First-principles data

With MACE-MPA-0 (machine-learned potential), we obtain for NiPt3Zr4Ge4 (R3m, rhombohedral) a mean atomic volume of 19.2 Å³ per atom.
Calculations on SnSi2C3 (P3m1, trigonal) with PBE yield a mean atomic volume of 12.4 Å³ per atom.
With r2SCAN, we obtain for Sn2Ge2Se3Te (P4/mmm, tetragonal) (at 0.5 gigapascals) a mean atomic volume of 25.9 Å³ per atom.
With LDA, we obtain for WSeTe (P3m1, trigonal) a mean atomic volume of 21.9 Å³ per atom.
Calculations on CsCl-type cobalt monosilicide (Pm-3m, cubic) with PBE yield a mean atomic volume of 10.8 Å³ per atom.
With PET-OMAD-S (machine-learned potential), we obtain for Cd4S3Se (R-3m) a mean atomic volume of 20.4 Å³ per atom.
Calculations on CoMnSc (Amm2, orthorhombic) ((100) plane strained biaxially by -1%) with PBE (remark: doubtful) yield a mean atomic volume of 13.7 Å³ per atom.
Calculations on VRuBi2O6 (P4/mmm, tetragonal) (at 8 gigapascals) with SevenNet-l3i5 (machine-learned potential) yield a mean atomic volume of 11.9 Å³ per atom.
With r2SCAN, we obtain for Sb2S2Te (I4/mmm, tetragonal) (at 4 gigapascals) a mean atomic volume of 24.0 Å³ per atom.
In experiments on VO2 (C2/m), the volume is 11.42 Å³/atom (diffraction). Calculations on B-phase vanadium dioxide with PET-OMat-S (machine-learned potential) yield a mean atomic volume of 12.0 Å³ per atom.
Calculations on CoSb6Te2 (P-62m, hexagonal) with LDA yield a mean atomic volume of 25.2 Å³ per atom.
Calculations on HoLiSe2 (R-3m, rhombohedral) with PET-OMat-S (machine-learned potential) yield a mean atomic volume of 23.1 Å³ per atom.